Computed values

Crystal, Space group, System, Method, Result, experiment
Na2WS4, Fd-3m, -, hybrid DFT (HSE06), computed smallest direct gap 2.62 eV; computed band gap including spin-orbit coupling 2.61 eV; ρ 3.44 g cm⁻³; decomposition energy (negative if stable) 86 meV atom⁻¹, -
NaSrMgBiTe, P4/nmm, -, hybrid DFT (HSE06), computed smallest direct gap 1.43 eV, -
Al2BiSb, R-3m, -, r²SCAN+rVV10, computed smallest direct gap 0.78 eV, -
BaV2F12, R-3m, -, hybrid DFT (HSE06), computed smallest direct gap 5.00 eV; ρ 3.21 g cm⁻³; decomposition energy (negative if stable) -56 meV atom⁻¹, -
V2MoO7, P-1, -, HSE06+D3, computed smallest direct gap 2.14 eV; ρ 3.71 g cm⁻³, -
SrFe2ScAsO3, I4mm, -, r²SCANh, computed smallest direct gap 1.86 eV; ρ 5.22 g cm⁻³; decomposition energy (negative if stable) 128 meV atom⁻¹, -
Na2NiCoO4, C2/c, -, hybrid DFT (HSE06), computed smallest direct gap 2.31 eV, -
CoPtGa2O6, P-1, -, r²SCAN+U, computed smallest direct gap 1.56 eV, -
MgGeO2(OH)2, P21, -, HSE06+D3, computed smallest direct gap 5.69 eV; ρ 4.38 g cm⁻³; decomposition energy (negative if stable) 34 meV atom⁻¹, -
Li3NbO4, C2/m, -, hybrid DFT (HSE06), computed smallest direct gap 5.98 eV, -
ordered CaMg0.5Zn0.5AsI, P3m1, -, hybrid DFT (HSE06), computed smallest direct gap 1.96 eV; ρ 3.95 g cm⁻³, -
rutile MgF2, P42/mnm, -, r²SCAN0, computed smallest direct gap 10.96 eV; ρ 3.24 g cm⁻³; decomposition energy (negative if stable) -3914 meV atom⁻¹, "band gap 12.2 eV, density 3.177 g/cm³ (sellaite, rutile type, 291 K, X-ray diffraction)"
LiMnP, R-3m, -, r²SCANh, computed smallest direct gap 1.88 eV; ρ 3.07 g cm⁻³; decomposition energy (negative if stable) 20 meV atom⁻¹, "LiMnP (LiMnP type, P4/nmm): density 3.05 g/cm³ (measured density)"
CaMgMnN2, P-3m1, -, hybrid DFT (HSE06), computed smallest direct gap 1.59 eV, -
Mn3In5O12, P-6m2, -, hybrid DFT (HSE06), computed smallest direct gap 1.64 eV, -
Mg2AlBO4F2, Pnma, -, hybrid DFT (HSE06), computed smallest direct gap 7.94 eV, -
AlO(NO3), Pnma, -, hybrid DFT (HSE06), computed smallest direct gap 5.07 eV, -
RaBa4CaIn4NOF25, Pm, -, hybrid DFT (HSE06), computed smallest direct gap 2.89 eV, -
ZrO2, Pbcn, no spin, DFT (r2SCAN), computed smallest direct gap 4.85 eV, "ZrO2 (monoclinic, P21/c): smallest direct gap 5.3 eV (electron energy loss spectroscopy)"
Al3Si4Sb3, C2, -, r²SCAN+rVV10, computed smallest direct gap 1.40 eV, -
MgTe, P63/mmc, -, hybrid DFT (HSE06), computed smallest direct gap 1.33 eV, MgTe (F-43m): band gap 3.5 eV (quoted in the Experimental column of Table 1)
GdCu3O3, R-3c, -, DFT (r2SCAN), computed smallest direct gap 1.81 eV, -
strontianite (SrCO3), -, -, hybrid DFT (HSE06), computed smallest direct gap 6.46 eV; computed band gap including spin-orbit coupling 6.44 eV, -
Be2PN3, Cmc21, -, hybrid DFT (HSE06), computed smallest direct gap 6.49 eV; ρ 3.25 g cm⁻³; decomposition energy (negative if stable) -160 meV atom⁻¹, -
LaPd2VO6, Pnma, -, DFT (r2SCAN), computed smallest direct gap 1.29 eV, -
CoAl2Se4, I-4, -, r²SCAN+rVV10, computed smallest direct gap 1.65 eV, -
RbTiCdAs2, Pmmn, -, DFT (r2SCAN), computed smallest direct gap 0.14 eV, -
NaMn3AlO8, P21, -, hybrid DFT (HSE06), computed smallest direct gap 3.43 eV; ρ 4.31 g cm⁻³; decomposition energy (negative if stable) -20 meV atom⁻¹, -
Pd2TiO6, P2/m, -, r²SCANh, computed smallest direct gap 1.07 eV; computed band gap including spin-orbit coupling 0.98 eV; ρ 6.37 g cm⁻³; decomposition energy (negative if stable) 38 meV atom⁻¹, -
Na5Cd4ReO10, C2/m, -, hybrid DFT (HSE06), computed smallest direct gap 2.47 eV; computed band gap including spin-orbit coupling 2.30 eV, -
ordered LiIn0.5Ga0.5Se2, I-4, -, hybrid DFT (HSE06), computed smallest direct gap 2.88 eV, -
GeNb2O7, Pnna, -, r²SCAN+rVV10, computed smallest direct gap 2.48 eV, -